DFT results

Calculations on CdTaNO2 (P4mm) with HISS+SOC (remark: without LO-TO splitting) yield an ω_max(Γ) of 815 cm^-1.

With r2SCAN meta-GGA, we obtain for delafossite silver aluminum oxide (R-3m) a volume per atom of 11.0 Å^3/atom. In the lab, AgAlO2 (P63/mmc) shows a volume of 11.09 Å³/atom (diffraction).

With r2SCAN meta-GGA, we obtain for Nb2FeIr2CoAl2 (P-4m2) a DOS within ~0.2 eV of E_F of 0.380 states/eV per atom, a degree of spin polarisation around E_F of 92.10 % and a maximum atom-resolved spin moment of 1.574 μ_B.

Calculations on BeZnSeTe (Ima2) with r2SCAN+D3(BJ) yield a ΔE_f of -0.62 eV/atom.

With r2SCAN meta-GGA, we obtain for potassium pentaselenide (C2/m) (external pressure of 4 GPa) a volume per atom of 25.5 Å^3/atom.

Calculations on chlorine (Cmce) (external pressure of 6 GPa) with HSE06+D3 yield a maximum first-shell Cl–neighbour separation r_max of 1.968 angstrom and a volumetric change of -32.73 %.

With GGA-PBEsol, we obtain for InB3NP3 (Pm) (external pressure of 9 GPa) (remark: doubtful) a n at 589 nm of 3.466 and an optical extinction coefficient at a wavelength of 589 nm of 2.089.

Calculations on Cr2Ir (Fd-3m) (under biaxial strain of +0.5% in the (001) plane) with optB86b-vdW yield a DOS within ~0.2 eV of E_F of 0.783 states/eV per atom.

With HSE06 hybrid DFT, we obtain for Cs2NaAlI6 (P-3m1) a calculated minimum direct band gap of 2.808 eV.

Calculations on Cd3WN4 (I-42m) with HSE06 hybrid DFT yield a calculated minimum direct band gap of 2.958 eV.

With SCAN, we obtain for CsLuCdSe3 (Cmcm) (remark: doubtful) an electron effective mass m* of 0.25 m_e.

With HSE06+D3, we obtain for Ge2H6O2S (Cmcm) a theoretical density of 2.268 g/cm^3, a mean nearest-neighbour distance of 1.499 angstrom, a unit-cell edge length b of 9.503 angstrom, a c lattice constant of 8.513 angstrom and a mean distance between the germanium site and the 3 closest atoms of 1.517 angstrom.

Calculations on Cr3HfCN3 (P4/mmm) with r2SCAN meta-GGA yield a net magnetization of 1.05 μB/atom.

Calculations on Eu2CuAu3Sn4 (C222) with GGA-PBEsol yield a DOS within ~0.2 eV of E_F of 1.238 states/eV per atom, a degree of spin polarisation around E_F of 72.85 % and a maximum atom-resolved spin moment of 6.559 μ_B.

Calculations on Hf2Ni3Si4 (P-3m1) (lattice parameters set to Ti2Ni3Si4 values) with HSE06 hybrid DFT yield a calculated electronic band gap of 0.00 eV.

Calculations on MgAl10O16 (R3m) (-1.6% uniaxial strain along [1-100]) with rigid-ion Morse (force field) yield a strain energy of 2.019 meV atom⁻¹ and a uniaxial stress σ (positive in tension) of -4.448 GPa.

With OFR2, we obtain for VGe2 (Fddd) a DOS within ~0.2 eV of E_F of 0.671 states/eV per atom.

With rVV10, we obtain for C6Cl4O2 (P21/c) (+0.75% biaxial strain in the (001) plane) (remark: doubtful) a harmonic average of the effective mass of holes over crystal directions of 2.318 m_e.

With PBEsol+SOC, we obtain for Cr3VAl4 (P4/mmm) a DOS within ~0.2 eV of E_F of 0.795 states/eV per atom, a maximum atom-resolved spin moment of 2.563 μ_B and a maximum magnitude of the site-projected orbital moment of 0.015 μ_B.

With DFT-LDA, we obtain for W8Al (Immm) a DOS within ~0.2 eV of E_F of 0.527 states/eV per atom.

With GGA-PBEsol, we obtain for CdSnSTe (P21/m) a theoretical density of 6.452 g/cm^3, a mean nearest-neighbour distance of 2.827 angstrom, a lattice parameter along the a axis of 7.131 angstrom, a unit-cell edge length b of 4.162 angstrom, a c lattice constant of 7.202 angstrom and a β (conventional cell) of 109.8 degrees.

Calculations on Hf3Te (I-4) with GGA-PBEsol yield a DOS within ~0.4 eV of E_F of 0.675 states/eV per atom, a Hill-averaged shear modulus G_H of 44.33 GPa, an aggregate Young's modulus Y (VRH) of 118.8 GPa, a single-crystal elastic constant C11 of 177.8 GPa, a single-crystal elastic constant C12 of 115.0 GPa and a single-crystal elastic constant C13 of 79.45 GPa.

With r2SCAN meta-GGA, we obtain for HfTiP (P-62m) a lattice parameter along the a axis of 6.770 angstrom, a c lattice constant of 3.619 angstrom, a theoretical density of 8.925 g/cm^3 and a mean nearest-neighbour distance of 2.584 angstrom.

Calculations on LaSn2BiO6 (R-3) with r2SCAN meta-GGA yield a lattice parameter along the a axis of 6.422 angstrom, a c lattice constant of 14.01 angstrom, a theoretical density of 6.784 g/cm^3, a mean nearest-neighbour distance of 2.177 angstrom, a smallest first-neighbour distance of tin of 2.236 angstrom and a maximum first-shell Sn–neighbour separation r_max of 2.236 angstrom.

With GGA-PBEsol, we obtain for PbGe4Se3Te2 (I4mm) a volume per atom of 25.5 Å^3/atom.

Calculations on SiCl2F3I (Cmce) with r2SCAN+D4+SOC yield a calculated minimum direct band gap of 2.776 eV.

Calculations on L10 NiFe (uniaxially strained by -1.5% along [100]) with GGA-PBEsol (remark: not the ground state) yield a DOS within ~0.4 eV of E_F of 1.247 states/eV per atom, a maximum atom-resolved spin moment of 2.300 μ_B, a strain energy of 2.166 meV atom⁻¹ and a uniaxial stress σ (positive in tension) of -4.598 GPa. Experimentally, unstrained NiFe (alloy, Fm-3m) has an ordered moment of 2.6 μB (for Fe, neutron diffuse scattering).

With r2SCAN meta-GGA, we obtain for P2-sodium cobalt oxide (shear strain of +4.5% between the [1-100] and [0001] directions) (remark: doubtful) a harmonic average of the effective mass of holes over crystal directions of 3.928 m_e.

Calculations on CsRbH2Cl4 (I422) with HSE06 hybrid DFT yield a volume per atom of 29.4 Å^3/atom.

With r2SCAN meta-GGA, we obtain for In4Al2NAs5 (P3m1) (-1% biaxial strain in the (0001) plane) a strain energy of 2.237 meV atom⁻¹ and a ⟨σ_∥⟩ (tension positive) of -1.431 GPa.

With HSE06 hybrid DFT, we obtain for SnNS3 (R-3) (uniaxially strained by -1.2% along [11-20]) a calculated electronic band gap of 0.00 eV.

With r2SCAN meta-GGA, we obtain for Ba4Rh2AgAuN2 (P4/mmm) (P4/mmm ordering, 0% unlike pairs) a volume per atom of 25.1 Å^3/atom.